When Ba4SrH4(CN2)3 (space group No. 32) is calculated with DFT (r2SCAN), the formation energy from the elements is -0.8 eV per atom. We ran DFT (r2SCAN) on Pd3AsSe2S3 (space group P212121) and found that its elastic shear modulus is 30 GPa and its E is 77 GPa. When the (11-1) surface of Ti5O (space group C2/c) is calculated with DFT (r2SCAN), the surface energy is 2.3 J/m^2. We ran DFT (r2SCAN) on InW2O6 (space group No. 46) and found that its formation energy from the elements is -2.0 eV per atom. We ran DFT (r2SCAN) on WCo2Ru (space group No. 63) and found that its bulk modulus B is 250 GPa. We ran DFT (r2SCAN) on NiPdSi2 (space group No. 11) and found that its bulk modulus B is 173 GPa. We ran r2SCAN+rVV10 on the (11-20) surface of ThZnAsN (space group No. 166) (against: TiO2) and found that its VBM depth below vacuum (semi-local functional) is 3.88 eV and its semi-local DFT electron affinity (EA) is 2.93 eV. When GaAlW3O12 (space group No. 198) is calculated with DFT (r2SCAN), the mass density is 4.89 g/cm3, the E_hull (compound itself excluded from the hull) is 34 meV atom⁻¹ and the cohesive energy per atom is 6.18 eV per atom. When InRe3N6 (space group No. 182) is calculated with DFT (r2SCAN), the atomic volume is 12 Å³ per atom. We ran DFT (r2SCAN) on the (121) surface of Mg2Ag3Ga (space group No. 65) and found that its work function φ is 4.2 eV. When the (310) surface of Sr4LaBiTe4 (space group I4/m) is calculated with r2SCAN+rVV10, the ionization energy is 3.9 eV. When the (331) surface of Cu2TiAl (space group No. 225) is calculated with DFT (r2SCAN), the work function φ is 4.1 eV. When Cu3Fe2IrO6 (space group No. 12) is calculated with DFT (r2SCAN), the magnetization M is 0.0 μ_B/atom. We ran r2SCAN+rVV10 on the (001) surface of CaSnTe2 (space group P4/mmm) and found that its surface energy is 0.4 J/m^2. We ran the study of doping limits (r2SCAN+rVV10, against HSE06's band edges) on ordered HfPtSn0.5Ge0.5 (space group No. 115) and found that its p-type pinning energy relative to the VBM is -0.73 eV and its n-type doping limit below the conduction band minimum is -0.15 eV. We ran DFT (r2SCAN) on Ti16Ru15Te (space group No. 225) and found that its magnetization M is 0.0 μ_B/atom. When RaHfN2 (space group No. 61) is calculated with a fit to the RPA's screening (on r2SCAN's bands), the inverse screening length μ is 1.31 Å⁻¹. We ran DFT (r2SCAN) on Ni4AsTe7 (space group No. 156) and found that its formation energy from the elements is -0.2 eV per atom. We ran DFT (r2SCAN) on the (100) surface of Co2Pt6B (space group No. 225) and found that its surface energy is 1.9 J/m^2. When ordered Mg0.5Cd0.5Se (space group No. 122) is calculated with r2SCAN+rVV10, the formation energy from the elements is -1.1 eV per atom. We ran r2SCAN+rVV10 on PbGa3Te3I2 (space group P3m1) and found that its magnetization M is 0.0 μ_B/atom. When BaPd2Sn (space group Pnma) is calculated with DFT (r2SCAN), the elastic shear modulus is 17 GPa and the E is 46 GPa. When the (021) surface of NbMoN3 (space group Cmcm) is calculated with DFT (r2SCAN), the surface energy is 1.7 J/m^2. When ordered Cd0.25Zn0.75O (space group No. 31) is calculated with r2SCAN+rVV10, the theoretical lowest direct bandgap is 0.73 eV. When Cd0.25Zn0.75O (alloy, P63mc) is measured, the band gap is 2.46 eV (film, near-band-edge luminescence). When the (105) surface of Sc3PdCu (space group No. 129) is calculated with DFT (r2SCAN), the surface energy is 1.3 J/m^2. We ran r2SCAN+rVV10 on Cs3Ga7Si6Sb4 (space group F-43m) and found that its bulk modulus B is 55 GPa. When the (221) surface of MgNbRhZn (space group No. 216) is calculated with DFT (r2SCAN) (remark: may be polar), the surface energy is 1.9 J/m^2. When Zn16PbGe15Sb31I (space group No. 1) is calculated with HSEsol, the atomic volume is 28 Å³ per atom. We ran r2SCAN+rVV10 on Cs2SnTe3 (space group No. 64) and found that its magnetization M is 0.0 μ_B/atom. We ran the study of doping limits (r2SCAN, against HSE06's band edges) on strontium orthostannate (space group No. 138) and found that its p-type pinning energy relative to the VBM is 0.95 eV and its n-type doping limit below the conduction band minimum is 0.18 eV. We ran DFT (r2SCAN) on ZrRe4Ge2 (space group No. 136) and found that its formation energy from the elements is -0.2 eV per atom. When BeCo2Al6O12 (space group R-3m) is calculated with r2SCAN+U, the magnetization M is 0.0 μ_B/atom.